First-principles data

(001) monoclinic In3SnBr5 surface [P21/m, monoclinic] | r²SCAN+rVV10 | valence band maximum below the vacuum level: 5.78 eV
1T-SiTe2 | r²SCAN+D4 | layer exfoliation energy: 15.7 meV Å⁻² | exfoliation energy E_exf (dispersion term omitted): 4.5 meV Å⁻²
monoclinic Tl3SbTeS2 [Cm, monoclinic] | HSE06+D3 | computed direct band gap: 0.73 eV | density: 7.58 g/cm3 | signed distance to the hull of all other phases (positive above): 66 meV atom⁻¹
trigonal YPt2TlP2 [P-3m1, trigonal], face: (0 0 1) | r²SCAN | A({0001})/A_total from the Wulff construction: 58 %
SiAs2 [Pbam] | HSE06+D3 | formation energy: -0.08 eV/atom [experimental value: formation enthalpy -11.1 kJ/mol (298 K, direct synthesis drop calorimetry)]
cubic YPt [Pm-3m, cubic] | GGA-PBE | magnetic moment: 0.00 μB/atom
orthorhombic La3Cu4Ge4 [Immm, orthorhombic] | GGA-PBEsol | volume: 19.1 Å3/atom
trigonal ThBrCl [P-3m1, trigonal] | r²SCAN+rVV10 | formation energy: -1.86 eV/atom
cubic IrZn [Pm-3m, cubic] | r²SCAN | magnetic moment: 0.00 μB/atom
rhombohedral RbAl(SeO3)2 [R-3m, rhombohedral] | r²SCAN | magnetic moment: 0.00 μB/atom
tetragonal Th3Si2 [P4/mbm, tetragonal] | r²SCAN | volume: 25.7 Å3/atom [experimental value: volume 25.50 Å³/atom (diffraction)]
(110) cubic Tl3TaS4 surface [I-43m, cubic] | r²SCAN+rVV10 | ionization energy (IE) calculated with a semilocal XC functional: 5.66 eV | semilocal electron affinity χ = E_vac − EC: 2.84 eV
gallium-doped germanium grown at 650 °C with a dopant concentration of 10^20.4 cm⁻³ | r²SCAN (remark: in holes, at the solubility limit) | log10 of the doping limit per cubic centimeter: 20.78
(110) B2 PdCu surface [Pm-3m, cubic] | r²SCAN | surface energy γ: 1.64 J m-2
HfNI [Pmmn] | rev-vdW-DF2 | density: 7.41 g/cm3 | signed distance to the hull of all other phases (positive above): -107 meV atom⁻¹
tetragonal Th2As3Se [P4/nmm, tetragonal] | r²SCAN | volume: 24.4 Å3/atom